Computed values

crystal, symmetry, case, method, remark, result, measured
InAl3As4, Amm2, -, DFT-PBEsol, -, volume per atom 24.1 Å³/atom, -
Sr2TiTaO6, P4/mmm, -, DFT-PBE, -, length of lattice vector a 4.010 Å; cell length c 8.033 Å; ρ 6.428 g/cm3; average nearest-neighbor distance ⟨dNN⟩ 2.148 Å; shortest Ta–X distance (X in the first shell) 2.002 Å; d_max from Ta to its first coordination shell 2.005 Å, -
trigonal Hf1 Mo2 N6 Zr3, "P-3m1, No. 164", -, MACE-MPA-0 (machine-learned potential), -, formation energy -0.99 eV atom⁻¹, -
hexagonal Re1 S2 Se2 Ti1, "P-6m2, No. 187", -, r2SCAN+rVV10, -, average DOS within approximately ±0.2 eV of the Fermi level 0.524 states/eV per atom, -
orthorhombic Ge3 Pd1 Pt5, "Amm2, No. 38", -, DFT-PBEsol, -, length of lattice vector a 3.448 Å; lattice parameter b 11.75 Å; cell length c 6.710 Å; ρ 15.88 g/cm3; average nearest-neighbor distance ⟨dNN⟩ 2.498 Å; shortest Ge–X distance (X in the first shell) 2.443 Å, -
hexagonal ordered Ge1.5Sn1.5N4, "P-6, No. 174", -, PET-OMAD-S+D3(BJ) (machine-learned potential), -, bulk elastic modulus 97 GPa, -
ZrCoAs, P42/mmc, -, HSEsol, -, calculated band gap Eg 0.00 eV, -
monoclinic Ni4 Pd1 Pt3 Si8, "Pm, No. 6", -, DFT-PBE, -, formation energy -0.54 eV atom⁻¹, -
zinc monoselenide, -, lattice fixed to that of ZnS, DFT-PBEsol, -, calculated lowest direct bandgap 1.880 eV, "unstrained ZnSe (wurtzite, P63mc): band gap = 2.8 eV"
β-NiGa, -, -, revPBE, -, volume per atom 12.7 Å³/atom, volume = 12.09 Å³/atom (diffraction)
CdZnS2, P-4m2, -, PET-OMAD-S (machine-learned potential), -, elastic stiffness constant C44 34.25 GPa; Voigt-Reuss-Hill Poisson ratio ν_VRH 0.338; polycrystalline longitudinal sound velocity 4.662 km s⁻¹; isotropic aggregate VS 2.304 km s⁻¹; Debye temperature from elastic wave velocities 275.5 K, -
tetragonal Cd1 O4 Sn2 Zn1, "P4/mmm, No. 123", -, DFT-PBEsol, -, average DOS within approximately ±0.2 eV of the Fermi level 0.175 states/eV per atom; G_VRH 35.74 GPa; Hill-averaged Young's modulus 97.94 GPa; elastic stiffness constant C11 183.2 GPa; elastic stiffness constant C12 95.62 GPa; elastic stiffness constant C13 95.25 GPa, -
AlGaN2, P3m1, -2% biaxial strain in the (11-20) plane, r2SCAN+rVV10, -, "E_strain 11.43 meV atom⁻¹; average in-plane normal stress (+ tensile, − compressive) -8.460 GPa", -
trigonal tin monocarbide, "P3m1, No. 156", -, DFT (LDA), -, calculated band gap Eg 1.02 eV, -
rhombohedral Al5 Ni1, "R-3c, No. 167", -, DFT-PBE, -, volume per atom 15.0 Å³/atom, -
tetragonal Ni1 Pd2 Zn1, "P4/mmm, No. 123", -, revPBE, doubtful, magnetic moment per atom 0.18 μB per atom, -